When C15 ZrFe2 (Fd-3m) is calculated with vdW-DF2, the net magnetization is 1.02 μB per atom. Experimentally, it has a net moment of 1.05 μB/atom (at 4.2 K).

When Er (P63/mmc) is calculated with vdW-DF2 (remark: 4f moments left out), the net magnetization is 0.00 μB per atom. In the lab, Er (P63/mmc) shows a saturation moment per atom of 9 μB (observed saturation moment).

We ran r2SCAN+D3 on Ce$_{3}$Ga$_{3}$Ge$_{2}$O$_{10}$S$_{3}$ (P-62c, hexagonal) and found that its net magnetization is 0.14 μB per atom.

We ran HSE06+D3 on Yb$_{2}$Ni$_{12}$P$_{7}$ (P-6, hexagonal) and found that its net magnetization is 0.10 μB per atom.

When Cu2NiSn (Fm-3m) is calculated with r2SCAN+D3, the net magnetization is 0.00 μB per atom.

When hexagonal FeGe (P6/mmm) is calculated with r2SCAN0, the net magnetization is 1.40 μB per atom. Experimentally, FeGe (B20, P213) has a saturation moment per atom of 0.5 μB (bulk, field-saturated helimagnet).

When Co$_{3}$Al$_{2}$Si$_{3}$O$_{12}$ garnet is calculated with HSE06 (remark: in its own antiferromagnetic order), the net magnetization is 0.00 μB per atom.

We ran r2SCAN on orthorhombic copper metagermanate (Pmma, orthorhombic) (remark: in its own antiferromagnetic order) and found that its net magnetization is 0.00 μB per atom.

When Fe$_{2}$Ge$_{3}$ (P-4c2, tetragonal) is calculated with r2SCAN0, the net magnetization is 0.01 μB per atom.

We ran optB88-vdW on penroseite (nickel diselenide) and found that its net magnetization is 0.00 μB per atom.

We ran LAK on full-Heusler Co$_{2}$TiSn and found that its net magnetization is 0.50 μB per atom. Measurements on it find a saturation moment per atom of 0.49 μB (full Heusler).

We ran BEEF-vdW on Ca4GdO(BO3)3 (Cm) and found that its net magnetization is 0.39 μB per atom.